First-principles data

According to r2SCAN meta-GGA, PbZn3Te4 (R3m, No. 160) has a calculated direct gap Eg,dir of 1.484 eV.

According to HSE06 hybrid DFT, Ti2Au2AlGa (P-4m2) has a cell volume per atom of 18.4 Å3/atom.

According to BEEF-vdW, 3R-TaS2 (R3m) (-0.5% biaxial strain in the (0001) plane) has a cell volume per atom of 20.9 Å3/atom. Measurements on unstrained TaS2 (Fmm2) find a volume of 35.06 Å³/atom (diffraction).

According to PET-OMat-S (machine-learned potential), ordered Mo0.5W0.5B2 (R-3m, No. 166) (R-3m configuration, 0% heteroatomic pairs) has an E − E(R-3m order, 14% unlike pairs) of 1.357 meV atom⁻¹.

At the HSE06+D3(BJ) level, cinnabar-type HgSe (P3221, No. 154) (strained +1.2% in shear between [11-20] and [1-100]) shows a calculated Eg of 1.44 eV. When unstrained HgSe (F-43m) is measured, the band gap is 0.0 eV (zero-gap material).

At the PET-OMAD-S+D3(BJ) (machine-learned potential) level, In3GaTeSe3 (Pm, No. 6) (Pm configuration, 39% heteroatomic pairs) shows a formation energy of -0.36 eV atom⁻¹.

According to PET-OMat-S (machine-learned potential), Sn2Ge6Se6TeS (Imm2, No. 44) has a formation energy of -0.24 eV atom⁻¹.

According to HSE06 hybrid DFT, Mg2ZnHgTe4 (Pmm2, No. 25) has a density of 5.212 g/cm^3 and a mean nearest-neighbour distance of 2.736 Å.